1. PSc (Pm-3m, no. 221): WC V/N 17.0 A^3/atom [experiment: PSc (Fm-3m): volume 18.74 Å³/atom (diffraction)]
2. CdInLi2 (Fm-3m, no. 225): SevenNet-0 (machine-learned potential) V/N 18.7 A^3/atom